Task: estimate the HSE06@PBE result for orthorhombic BaSrZr₂O₆ (No. 38) (biaxial ε∥ = +3.6%, (001) plane).
Answer: computed electronic band gap 4.71 eV

Task: estimate the r2SCAN meta-GGA result for monoclinic Lu₂TaNbO₈ (No. 3).
Answer: directionally averaged hole effective mass (harmonic mean) 1.778 m₀

Task: estimate the PBE+D3(BJ) result for hexagonal indium arsenide (No. 194) (at p = 4 GPa).
Answer: mean atomic volume 21.9 A^3/atom
Experimentally, InAs (F-43m) at ambient pressure has a volume of 27.79 Å³/atom (diffraction).

Task: estimate the GGA-PBEsol result for rhombohedral Ru₃Co₃Ni (No. 160) (+1.5% uniaxial strain parallel to [0001]).
Answer: mean atomic volume 12.0 A^3/atom

Q: What does GGA-PBEsol give for L12 TiPt₃ (remark: doubtful: the average over energy may be far from the value at the Fermi level itself, and can even change the other way)?
A: The mean density of states in a window of roughly ±0.2 eV centred on EF is 0.424 states/eV per atom.

Task: estimate the GGA-PBE result for trigonal IrRhCo₈ (No. 156) (biaxial ε∥ = +1.5%, (0001) plane).
Answer: mean atomic volume 12.0 A^3/atom

Q: What does GGA-PBE give for cesium silver indium chloride double perovskite?
A: The lattice constant a is 10.65 angstrom, the theoretical density is 3.860 g/cc and the nearest-neighbor distance averaged over all atoms is 2.824 angstrom.
When Cs2AgInCl6 (Fm-3m) is measured, a = 10.469 Å (213 K, diffraction).

Q: What does GGA-PBE give for tetragonal HfTaO₄ (No. 88) (remark: doubtful)?
A: The mean density of states in a window of roughly ±0.4 eV centred on EF is 0.594 states/eV per atom.

Task: estimate the SevenNet-l3i5 (machine-learned potential) result for orthorhombic CuGaAl (No. 69) (biaxial ε∥ = +1.5%, (001) plane) (remark: doubtful: it relaxed to a cell whose proportions differ from the given one's by over 8%).
Answer: mean atomic volume 15.5 A^3/atom

Q: What does GW (G₀W₀@PBE) give for 1T-hafnium disulfide (No. 164) (under +0.75% shear between [1-100] and [0001])?
A: The computed lowest direct bandgap is 2.803 eV.

Q: What does GGA-PBEsol give for ScAlN2 (P-3m1) (+1.5% biaxial strain in the (0001) plane)?
A: The lowest zone-center optical phonon frequency (negative if imaginary) is 121.8 cm-1.

Q: What does r2SCAN+rVV10 give for Mo4SSeTe6 (P3m1) (-1.6% biaxial strain in the (0001) plane)?
A: The lattice constant a is 3.411 angstrom, the c lattice constant is 27.89 angstrom, the theoretical density is 7.449 g/cc, the nearest-neighbor distance averaged over all atoms is 2.634 angstrom, the shortest bond length from S to its first coordination sphere is 2.446 angstrom and the distance from sulfur to the furthest atom in its first coordination sphere is 2.446 angstrom.